{"formula": "Cu3SbS4", "sg": "Pmn21, No. 31", "case": "Pd replacing Sb (Pd_Sb), 1 in 4", "xc": "SevenNet-0 (machine-learned potential)", "substitutional energy [eV]": 0.1}
{"formula": "Zr2FePtAs2", "sg": "I-42d", "xc": "MACE-MPA-0 (machine-learned potential)", "atomic volume [Å³/atom]": 18}
{"formula": "Hf3PtAl3Ge2", "sg": "P31m", "case": "neutral Ge-on-Al antisite, 27-atom cell, from the pure elements", "xc": "PET-OMAD-S (machine-learned potential)", "defect formation energy [eV]": 0.8}
{"formula": "Zr6CuGa2", "sg": "P31m, No. 157", "case": "Ge replacing Ga (Ge_Ga), 1 in 12", "xc": "HSEsol", "remark": "doubtful: the cells may differ in a second way, such as a distortion that only some of them made, so their differences needn't come from the stated change", "mean density of states in a window of roughly ±0.4 eV centred on E_F [states/eV per atom]": 0.756}
{"formula": "Y4PdZn2Al", "case": "slab model of the (10-10) surface, about 7 Å thick ({211} on the underlying cubic axes)", "xc": "PBEsol", "E_vac − E_F [eV]": 3.3}
{"formula": "Ga3N2P", "sg": "P3m1", "case": "(11-20) surface, 8.5 Å film", "xc": "r2SCAN", "ionization potential [eV]": 5.1}
{"formula": "ordered Mg0.375Zn0.625O", "sg": "Fmm2, No. 42", "case": "In replacing Mg (In_Mg) (site 2 of 2), 1 in 6", "xc": "r²SCAN+D3(BJ)", "cell length a [Å]": 6.961, "b-axis length [Å]": 8.751, "c [Å]": 12.01, "average distance from the impurity site to the 5 nearest atoms [Å]": 2.134, "change in average atomic volume [%]": 3.313}
{"formula": "SrSn2Te3", "sg": "P-3m1", "case": "(11-20) surface, 9.0 Å film", "xc": "PBEsol", "calculated E_g (direct) [eV]": 1.264}
{"formula": "Sc2TiRh3", "sg": "P4/mmm", "xc": "PBEsol", "remark": "without LO-TO splitting", "highest-frequency Γ mode without LO–TO splitting [1/cm]": 295}
{"formula": "rosiaite-type manganese(II) antimonate", "xc": "HSE12s", "largest atomic spin magnetic moment [μ_B]": 4.571, "observed": "MnSb2O6 (P321): ordered moment 4.12 μB (for Mn, 6 K, neutron powder diffraction)"}
{"formula": "dimagnesium silicate", "sg": "P-3m1, No. 164", "xc": "PBEsol0", "elastic stiffness constant C44 [GPa]": 85.76, "isotropic Poisson ratio (VRH)": 0.256, "longitudinal wave velocity of the polycrystalline aggregate [km s⁻¹]": 8.387, "speed of sound (shear waves, polycrystal) [km s⁻¹]": 4.800, "Debye temperature from elastic constants [K]": 731.6, "observed": "Mg2SiO4 (Pnma): longitudinal speed of sound 8.58 km/s (300 K, isotropic average, from elastic constants); Mg2SiO4 (forsterite, Pnma): Poisson's ratio 0.242, Debye temperature 767 K (from elastic constants); Mg2SiO4 (β): transverse speed of sound 5.73 km/s (298 K, isotropic average from elastic moduli)"}
{"formula": "Co2Al5", "sg": "P63/mmc, No. 194", "case": "Pd replacing Al (Pd_Al) (next to 6 Al and 6 Co), 1 in 20", "xc": "MS0", "mean density of states in a window of roughly ±0.4 eV centred on E_F [states/eV per atom]": 0.356}
{"formula": "CuGa2AsS2", "sg": "I-4m2, No. 119", "xc": "PBEsol", "energy at which optical absorption first reaches 10 per micrometre [eV]": 1.629, "R(589 nm) [%]": 30.96, "real part of the complex refractive index at 589 nm": 3.394, "absorption index k at 589 nm": 0.598, "real part of the complex refractive index at 193 nm": 1.684, "absorption index k at 193 nm": 2.555}
{"formula": "MgRhIn2", "sg": "Cmcm, No. 63", "case": "neutral N interstitial (N_i), 24-atom cell", "xc": "HSE06", "mean density of states in a window of roughly ±0.4 eV centred on E_F [states/eV per atom]": 0.295}
{"formula": "Ti2Ni2InSb", "sg": "I-42d, No. 122", "xc": "PET-OMat-S (machine-learned potential)", "enthalpy of formation [eV atom⁻¹]": -0.5}
{"formula": "Ru5Pt3", "sg": "Cmm2, No. 35", "case": "neutral Ru vacancy (V_Ru) (next to 4 Pt and 8 Ru), 32-atom cell", "xc": "r2SCAN", "mean radial displacement of the defect's first coordination shell (positive outward) [Å]": -0.004, "maximum host-atom displacement Δr_max [Å]": 0.073}